silicon carbide (SiC) in P-3m1, No. 164 by r2SCAN => ΔH_f -0.20 eV/atom; vs expt.: SiC (F-43m): formation enthalpy = -73.1 kJ/mol (give or take 0.033, at 298 K)
BiLa2O7Tl in Imma, No. 74 by r2SCAN => ΔH_f -2.26 eV/atom
Hf2Sb in I4/mmm, No. 139 by r2SCAN => ΔH_f -0.50 eV/atom
Cu3Ni12V4Zn in P21/m, No. 11 by r2SCAN => ΔH_f -0.17 eV/atom